rutile hafnium oxide(001) slab (P4_2/mnm), 6.4 Å film; GGA-PBEsol (remark: doubtful: it includes the strain energy of another functional's geometry); surface energy γ 1.90 J/m²
ordered W0.5Mo0.5Se2 (P-6m2), antimony atom occupying a tungsten lattice site, 1 in 4; rev-vdW-DF2; substitutional energy 4.36 eV
Cs2TaCl6(111) slab (Fm-3m), 6.1 Å film; GGA-PBE; electronic DOS in a window of about ±0.2 eV centered on the Fermi energy 1.068 states/eV per atom
YScPt2Bi2 (P-4m2); r²SCAN; calculated band gap 0.00 eV
CaSnO3 (R-3); GGA-PBEsol; lattice parameter along the a axis 5.512 angstrom; cell parameter along the c axis 15.25 angstrom; vs observed: a = 5.487, c = 15.287 Å (diffraction)
TiSnO4(100) slab (I-4m2), 7.8 Å film; AM05; ionization potential (IP) 7.01 eV
HgTiN2(11-20) slab (P3m1), 5.1 Å film; HSE; ionization potential (IP) 5.22 eV
ordered PdNiSi0.5Ge1.5 (Pm), arsenic atom occupying a silicon lattice site, 1 in 4; MACE-MPA-0 (machine-learned potential); substitutional energy 0.41 eV
BiSbSeTe2 (Cm), arsenic atom occupying a tellurium lattice site (site 1 of 4), 1 in 12; LDA; calculated gap between the highest occupied and lowest unoccupied levels 0.000 eV
PbO (lead(II) oxide) (P4/nmm), 2D slab, 3 layers; LDA; ionization potential (IP) 4.55 eV
La2PtAlSi2 (Imm2), (100) surface, 8.5 Å film; GGA-PBE; electronic DOS in a window of about ±0.2 eV centered on the Fermi energy 0.689 states/eV per atom
O1-nickel dioxide (P-3m1), 2D slab, 1 layer; LDA (remark: doubtful); hole effective mass mh* harmonically averaged over directions 4.087 mₑ
Cu3Sn(0001) slab (P6_3/mmc), 6.4 Å film; r²SCAN; surface energy γ 1.07 J/m²
stannite-type CZTS, neutral zinc-on-tin antisite defect, 32-atom cell, from the pure elements; GGA-PBEsol (remark: doubtful: it includes the strain energy of another functional's geometry); formation enthalpy 0.31 eV
ordered ZrGe0.5Si0.5O4 (I-4), neutral oxygen vacancy defect (next to 1 Ge), 24-atom cell; HSE03; calculated largest eigenvalue gap in the neighborhood of the Fermi level 3.671 eV; calculated gap between the highest occupied and lowest unoccupied levels 3.671 eV
ZnGaAl (R-3m), (0001) surface, 6.9 Å film; GGA-PBEsol; work function 4.23 eV
ordered Si0.5Ge0.5O2 (P1); GGA-PBEsol; mean high-frequency relative permittivity 2.247; direction-averaged n(0) 1.499
rocksalt magnesium oxide, neutral oxygen self-interstitial, 54-atom cell, Mg-rich; LDA (remark: doubtful: it includes the strain energy of another functional's geometry); formation enthalpy 8.12 eV
AlCo3 (Pm-3m); optB88-vdW; electronic DOS in a window of about ±0.4 eV centered on the Fermi energy 1.530 states/eV per atom; spin polarization near the Fermi level -63.58 %; shear modulus (VRH average) 41.70 GPa; Hill-averaged Young's modulus 116.5 GPa; largest on-site spin moment 1.282 μ_B; mixing enthalpy (reference states: Al and Co, both in space group Fm-3m) -201.2 meV per atom
ordered NiGe0.5Si0.5 (Pmc2_1); r²SCAN; electronic DOS in a window of about ±0.4 eV centered on the Fermi energy 0.290 states/eV per atom
ZnIn2S4 (zinc indium sulfide) (I4_1/amd), copper atom occupying a zinc lattice site, 1 in 4; PET-OMat-S (machine-learned potential); substitutional energy 1.38 eV
SbAsI6 (R3), 2D slab, 1 layer; PBE+D3(BJ); conduction band minimum below the vacuum level 3.95 eV
ordered Sn0.5Ge0.5Se0.5Te0.5(11-20) slab (R3m), 8.3 Å film; r²SCAN+rVV10; calculated Eg^dir 0.849 eV
Bi2Al4O9 (Pbam), neutral O vacancy (site 3 of 4), 30-atom cell, from the pure elements; MACE-MPA-0 (machine-learned potential); formation enthalpy 5.35 eV
BeTeO4 (I-4), neutral O vacancy, 30-atom cell; HSE; calculated largest eigenvalue gap in the neighborhood of the Fermi level 3.462 eV; calculated gap between the highest occupied and lowest unoccupied levels 3.462 eV
MnS (manganese sulfide) (R-3m), neutral sulfur vacancy defect, 28-atom cell; GGA-PBEsol; average outward breathing displacement of the defect's nearest neighbours -0.281 angstrom; maximum displacement of a host atom from its unrelaxed position 0.757 angstrom
SnSiGe2 (Cm); r²SCAN; calculated band gap 0.25 eV
RuPtGeSi(100) slab (P2_1), 9.6 Å film; GGA-PBE; surface energy γ 0.82 J/m²
HfZr3O8 (Amm2), neutral O vacancy (site 1 of 6), 24-atom cell, from the pure elements; GGA-PBEsol; formation enthalpy 6.26 eV
ZrS2 (zirconium disulfide), 2D slab; GGA-PBE; ionization potential (IP) 6.38 eV
wurtzite GaP (P63mc), (11-20) surface, 5.8 Å film; PET-MAD-S 1.6 (machine-learned potential); surface energy γ 0.85 J/m²; vs observed: GaP (F-43m): surface energy 1.5 J/m² (single crystal, (110) face, indentation bend fracture)
ordered W0.5Mo0.5Si2(010) slab (Cmmm), 11.8 Å film; SevenNet-0 (machine-learned potential); surface energy γ 1.17 J/m²